DFT results

| crystal | symmetry | system | method | result | experimental value |
|---|---|---|---|---|---|
| Cu5 O6 Ta1 | C2/c | - | r²SCAN+U+rVV10 | D_calc 6.96 g/cm^3 | - |
| O3-sodium chromite | - | - | HSE06 | enthalpy of formation -2.18 eV/atom | formation enthalpy = -876.5 kJ/mol (298 K, Kubaschewski's thermochemical tables) |
| Rh1 Sn16 Sr32 | Im-3m | - | r²SCAN | theoretical energy band gap 0.34 eV | - |
| Mg5Pd6Si | Cmmm | (010) surface | r²SCAN | γ_surf 1.11 J/m2 | - |